Simulation summary

cadmoselite (cadmium selenide), (10-10)-oriented surface, 3.8 Å thin film; HSE06@PBE; theoretical energy gap: 2.5 eV [expt.: bulk CdSe (hexagonal, P63mc): band gap = 1.74 eV]
magnesium silicon nitride (MgSiN2) (#156); HSE06 hybrid DFT; theoretical energy gap: 2.7 eV [expt.: MgSiN2 (Pna21): band gap = 5.6 eV (X-ray emission and absorption)]
ordered Mg0.75Zn0.25S (#123), (110)-oriented surface, 12.7 Å thin film; DFT-LDA; theoretical energy gap: 1.2 eV
Hg6MgZnS6Se2 (#8); HSE06 hybrid DFT; theoretical energy gap: 1.0 eV
MgZn2Se3 (#156), (11-20)-oriented surface, 6.1 Å thin film; r2SCAN meta-GGA; theoretical energy gap: 2.7 eV
Hf4CN3 (C2/m); WC; theoretical energy gap: 0.0 eV
ordered PbSe0.75S0.25 (#221); B3PW91; theoretical energy gap: 1.2 eV
WMo2S3Se3 (#8), sheet, 2L; optB88-vdW; theoretical energy gap: 0.8 eV
indium (In) (#229), (111)-oriented surface, 14.3 Å thin film; GGA-PBE; theoretical energy gap: 0.0 eV [expt.: bulk In (I4/mmm): band gap = 0 eV (a metal, no gap)]
InAl2As3 (#119); HSE03; theoretical energy gap: 1.7 eV
chalcopyrite CdGeP2 (I-42d), (110) surface, 8.1 Å film; GGA-PBEsol; theoretical energy gap: 0.8 eV [expt.: bulk CdGeP2 (chalcopyrite, I-42d): band gap = 1.8 eV (298 K)]
Cd2HgZn2S5 (#160), (11-20)-oriented surface, 6.0 Å thin film; HSE03; theoretical energy gap: 2.6 eV
HfSeTe (P3m1), sheet, 4 layers; GGA-PBE; theoretical energy gap: 0.0 eV
Ga3NAs2 (P3m1), (11-20) surface, 3.7 Å film; GGA-PBE; theoretical energy gap: 2.1 eV
BiSbTe3 (#160), sheet, 2L; GGA-PBE; theoretical energy gap: 0.5 eV
CdZnGeO4 (Pmma); GGA-PBE; theoretical energy gap: 0.6 eV
WMoO6 (Pmn21), sheet, 1 layer; r2SCAN+rVV10; theoretical energy gap: 1.5 eV
Sc5InN6 (#12); r2SCAN meta-GGA; theoretical energy gap: 1.0 eV
HCdOCl (#186), (11-20)-oriented surface, 5.5 Å thin film; HSE06@PBE; theoretical energy gap: 4.4 eV
HfZr2GeO8 (#10); HSE06@PBE; theoretical energy gap: 4.2 eV
Zn2NCl (#160), sheet, 3L; r2SCAN+rVV10; theoretical energy gap: 0.0 eV [expt.: bulk Zn2NCl (Pna21): band gap = 3.21 eV]
LaAgZnAs2 (P3m1), (11-20) surface, 6.4 Å film; GGA-PBEsol; theoretical energy gap: 0.4 eV
molybdenum diselenide (MoSe2), sheet; PBE0@PBE; theoretical energy gap: 2.6 eV
wurtzite gallium(III) nitride; HSE06 hybrid DFT; theoretical energy gap: 2.9 eV [expt.: band gap = 3.4 eV (hexagonal)]
PtPdTe2Se2 (Pm); optB88-vdW; theoretical energy gap: 0.0 eV
InAl2GaO6 (#146); HSE06 hybrid DFT; theoretical energy gap: 4.7 eV
InSbSe3 (#160), sheet, 1-layer slab; HSE06 hybrid DFT; theoretical energy gap: 1.2 eV [expt.: bulk InSbSe3 (α, orthorhombic): band gap = 1.1 eV]
Ta2W2Mo2As5P (#8); GGA-PBE; theoretical energy gap: 0.0 eV
GaAl2PAs2 (#156); HSE06@PBE; theoretical energy gap: 2.0 eV
thorium digermanide (ThGe2), (001) film, t ≈ 10 Å, outermost Th atoms replaced with Hf; HSEsol; theoretical energy gap: 0.0 eV
InAlZnO4 (#160), (11-20)-oriented surface, 6.6 Å thin film; HSEsol; theoretical energy gap: 3.2 eV
Co2NiSi6 (#71), (001)-oriented surface, 22.5 Å thin film; WC; theoretical energy gap: 0.0 eV